wurtzite MgTe (P63mc), optimized starting from the Cmc2_1 phase / HSE06@PBE / calculated E_g: 3.28 eV [experiment: band gap 3.49 eV (β, wurtzite, direct)]
ZnGeN2 (R3m), on the lattice of ZnSiN2 / PET-OMAD-S+D3(BJ) (machine-learned potential) / frequency of the lowest Γ-point optical mode (negative values denote imaginary frequencies): 85.20 cm^-1
B2 MgLi (Pm-3m) / optB88-vdW / density of states N(E) averaged over approximately E_F ± 0.2 eV: 0.414 states/eV per atom / Fermi-surface average of v_F: 8.937 10⁵ m/s
VW2CN2 (Cm), +3% equibiaxial strain in (010) / DFT-PBE / density of states N(E) averaged over approximately E_F ± 0.2 eV: 0.374 states/eV per atom / strain energy E_s: 44.92 meV per atom / direction-averaged in-plane stress σ_ip (positive for tension): 22.99 GPa
HfSnS4 (C2/m) / PBE+D3(BJ) / volumetric mass density: 5.287 g cm⁻³ / mean nearest-neighbor separation: 2.549 angstrom / a: 13.11 angstrom / length of lattice vector b: 3.624 angstrom / lattice constant c: 6.358 angstrom / angle between the a and c axes of the conventional cell: 117.8 deg
CuBiH4 (Cmmm), pressurized to 8 GPa / rev-vdW-DF2 / maximum first-shell Cu–neighbour separation r_max: 1.768 angstrom / ΔV/V: -11.02 %
ordered In0.5Al0.5As0.5P0.5 (Pmm2), -3% equibiaxial strain in (001) / DFT-PBEsol / mean atomic volume: 23.3 Å^3/atom
alpha-PbF2, +2.4% equibiaxial strain in (001) / vdW-DF-cx / hole eff. mass (directional harmonic avg.): 1.808 m_0 / strain energy E_s: 4.807 meV per atom / direction-averaged in-plane stress σ_ip (positive for tension): 1.890 GPa
Pb4Nb2O9 (P-3m1), pressurized to 4 GPa / DFT-PBE / hole eff. mass (directional harmonic avg.): 1.651 m_0
Pd3Li (Pm-3m) / DFT-PBEsol / mean atomic volume: 14.0 Å^3/atom
Pb2TiHfO6 (P4/mmm) / SevenNet-l3i5+D3(BJ) (machine-learned potential) / mean atomic volume: 13.3 Å^3/atom
CdO (Fm-3m) / PBE+rVV10L / calculated E_g: 0.00 eV [experiment: optical gap 2.3 eV (undoped)]
GeO, 2D sheet, keeping the NiO lattice / DFT-PBEsol (remark: without LO-TO splitting) / top zone-centre optical mode: 502 cm^-1
YLiS2O8 (Amm2) / DFT (LDA) / a: 6.554 angstrom / length of lattice vector b: 6.709 angstrom / lattice constant c: 6.107 angstrom / volumetric mass density: 3.561 g cm⁻³ / mean nearest-neighbor separation: 1.590 angstrom / shortest O nearest-neighbour distance: 1.450 angstrom
ordered Sn0.5Si0.5O2 (Cmmm) / revTPSS / calculated minimum direct energy gap: 2.164 eV
ordered ScTa0.5Nb0.5O4 (P1) / MACE-MPA-0 (machine-learned potential) / formation energy: -3.24 eV per atom
LiNi6AsP3 (P-6m2) / DFT-PBE / mean atomic volume: 12.2 Å^3/atom
InS, 2D sheet, +1.5% in-plane biaxial strain / PBE0@PBE / CBM depth below vacuum: 4.00 eV
TaVO5 (Pm) / DFT-PBEsol (remark: doubtful) / CBM effective mass: 1.06 m_0
Fe4Pt5Ni7 (P-4m2) / DFT-PBEsol / mean atomic volume: 12.3 Å^3/atom
ordered Ga4Sn0.5Ge0.5O8 (P-1), -1% equibiaxial strain in (010) / DFT-PBEsol (remark: doubtful) / hole eff. mass (directional harmonic avg.): 3.070 m_0
ordered W0.25Mo0.75Te2 (Pm), +2% equibiaxial strain in (001) / PBE+D3(BJ) / density of states N(E) averaged over approximately E_F ± 0.4 eV: 0.368 states/eV per atom / strain energy E_s: 8.908 meV per atom / direction-averaged in-plane stress σ_ip (positive for tension): 3.024 GPa
AlN (P-6m2) / DFT (LDA) / incompressibility: 119 GPa [experiment: AlN (P63mc): bulk modulus 211 GPa]
La2AuCuSe4 (Pma2), -1.2% equibiaxial strain in (001) / DFT-PBEsol / maximum first-shell Se–neighbour separation r_max: 2.979 angstrom / ε_⊥ (normal to the (001) plane): 1.391 %